Task: estimate the PET-OMAD-S (machine-learned potential) result for orthorhombic YSc2N3 (Immm, No. 71) (pressure: 2 GPa) (remark: without LO-TO splitting).
Answer: ω_max(Γ) 559 cm^-1

Task: estimate the DFT (PBEsol) result for alpha-Ga (-1% strain applied along the [010] axis) (remark: without LO-TO splitting).
Answer: ω_max(Γ) 239 cm^-1
As measured, unstrained Ga (Cmce) has a highest zone-centre phonon of 246 cm⁻¹ (Raman scattering).

Task: estimate the Stillinger-Weber (force field) result for trigonal Hg2Zn2S3Se (P3m1, No. 156) (remark: without LO-TO splitting).
Answer: ω_max(Γ) 448 cm^-1

Task: estimate the DFT (PBEsol) result for delta-TiCu (+1.2% strain applied along the [100] axis) (remark: without LO-TO splitting).
Answer: ω_max(Γ) 246 cm^-1